When AlGaIn3N5 (R3m) (+1.5% biaxial strain in the (10-10) plane) is calculated with r2SCAN+D4, the calculated band gap is 0.41 eV.
When NaScBi2O6 (R3) (-3% biaxial strain in the (0001) plane) is calculated with WC, the calculated band gap is 1.03 eV.
When C2Si3 (Imm2) is calculated with hybrid DFT (HSE06), the calculated band gap is 0.00 eV.
When K6OTe2 (Fm-3m) is calculated with N12, the calculated band gap is 1.30 eV.
We ran HSE03 on TaTiSb (I4/mmm) (+5.4% shear strain between [001] and [110]) and found that its calculated band gap is 0.00 eV.
When Zn2Pt3Nb (P4/mmm) is calculated with PBEsol+DMFT, the calculated band gap is 0.00 eV.
When 9R-ZnS (R3m) is calculated with DD-RSH-CAM, the calculated band gap is 4.17 eV. As measured, ZnS (zincblende, F-43m) has a band gap of 3.54 eV (300 K, direct).
When MgIn2Se4 (Fd-3m) is calculated with DFT-PBEsol, the calculated band gap is 0.85 eV.
We ran r2SCAN-L on Zn2PdMg (I4/mmm) and found that its calculated band gap is 0.00 eV.
We ran PBEsol0 on tetragonal TiSrO3 (+2% uniaxial strain along [100], other dimensions held) and found that its calculated band gap is 3.94 eV. Experiment gives unstrained TiSrO3 (perovskite, I4/mcm) a band gap of 3.22 eV (single crystal, 8 K, photoluminescence).
When IrCoNbSi2 (I-4m2) is calculated with DFT (LDA), the calculated band gap is 0.00 eV.
When beta-cristobalite-type GeO2 (I-42d) (+1.2% uniaxial strain along [001]) is calculated with hybrid DFT (HSE06), the calculated band gap is 5.85 eV. As measured, unstrained GeO2 (rutile, P42/mnm) has a band gap of 4.6 eV (single crystal, spectroscopic ellipsometry).
When Rb2NaIrO6 (Fm-3m) is calculated with GW (G0W0 from r2SCAN), the calculated band gap is 1.71 eV.
When AlGa2InAs4 (Pmm2) (+1.6% biaxial strain in the (001) plane) is calculated with DFT (LDA), the calculated band gap is 0.15 eV.
When SnAl3 (Pm-3m) is calculated with HSE12, the calculated band gap is 0.00 eV.
We ran hybrid DFT (HSE06) on BaVNiAs2 (I-4m2) (on the lattice of BaVNiP2) and found that its calculated band gap is 0.00 eV.
We ran DFT (r2SCAN) on Zn3AgKO4 (Cm) (+2.4% biaxial strain in the (010) plane) and found that its calculated band gap is 0.65 eV.
When Ga2Zn2LuSr (P-3m1) is calculated with hybrid DFT (HSE06), the calculated band gap is 0.00 eV.
When Ir2NiCuAl4 (Cmmm) is calculated with AM05, the calculated band gap is 0.00 eV.
We ran rVV10 on Li2ReBr5Cl (P1) (remark: not the ground state) and found that its calculated band gap is 0.82 eV.
When AgMgCl3 (P-31m) (+2.4% biaxial strain in the (11-20) plane, other dimensions held) is calculated with DFT (r2SCAN), the calculated band gap is 3.62 eV.
We ran DFT (LDA) on Li5NCl2 (Immm) (on the lattice of Li5NBr2) and found that its calculated band gap is 1.96 eV.
When AlWO4 (C2/m) (-1% biaxial strain in the (001) plane) is calculated with r2SCAN+SOC, the calculated band gap is 1.39 eV.
We ran hybrid DFT (HSE06) on HP-Bi2O3 (P31c) (-0.8% biaxial strain in the (0001) plane) and found that its calculated band gap is 2.72 eV. In experiments on unstrained Bi2O3 (α, monoclinic, P21/c), the band gap is 2.85 eV.